Calculated properties

Task: estimate the r2SCAN+rVV10 result for PbF4 [#88].
Answer: average volume per atom 12.7 A^3/atom
In experiments on PbF4 (I4/mmm), the volume is 14.48 Å³/atom (diffraction).

Q: What does DFT-PBE give for GdNiAu [#44]?
A: The average volume per atom is 19.9 A^3/atom.

Task: estimate the r2SCAN+U result for Cr2V3O6 [#5].
Answer: theoretical band-gap energy 0.00 eV

Q: What does PBEsol, quasi-harmonic to first order give for Lu2CdSnO6 [R3]?
A: The average linear thermal expansion coefficient at room temperature (PBEsol) is 6.2 ×10⁻⁶ K⁻¹, the average linear thermal expansion coefficient from 300 to 1000 K calculated with PBEsol is 7.4 ×10⁻⁶ K⁻¹, the mode-averaged Grüneisen parameter at room temperature calculated with the PBEsol functional is 1.10 and the PBEsol thermal pressure coefficient at room temperature is 2.85 MPa/K.